Calculated properties

Calculations on the CuAl₂SiN₄ (112̄0) surface (P6̄m2) (7.9 Å film) with GGA-PBEsol yield a workfunction of 5.12 eV.
With HSE06@PBE, we obtain for the monoclinic zirconium(IV) oxide (010) surface (10.5 Å film) a theoretical bandgap of 3.51 eV. When bulk ZrO2 (P21/c) is measured, the band gap is 5.5 eV.
With GGA-PBEsol, we obtain for the (110) surface of HfZrO₄ (hafnium zirconate) (I4₁/a) (5.4 Å film) an EA of 2.43 eV.
Calculations on Ti_Nb in HfTaNbC₃ (I4mm) (1 in 5) with GGA-PBE yield a DOS near EF (about ±0.4 eV) of 0.309 states/eV per atom.
Calculations on Y2ScInF12 (I-42m) with GGA-PBEsol (remark: doubtful: the cell and its end members may not have kept one structure) yield a mixing enthalpy with respect to C2 YScF₆ and C2 YInF₆ of -2.793 meV per atom.
Calculations on the SnSi₃ (112̄0) surface (R3m) (8.1 Å film, hydrogen-capped) with HSEsol yield a theoretical bandgap of 1.72 eV.
Calculations on a 2D slab of HfSSe (P3m1) (2 layers) with r2SCAN+rVV10 (remark: doubtful) yield an EA of 5.03 eV.
Calculations on Ga_Li in NiCu₂Li (P4/mmm) (1 in 8) with GGA-PBE yield a DOS near EF (about ±0.4 eV) of 0.411 states/eV per atom.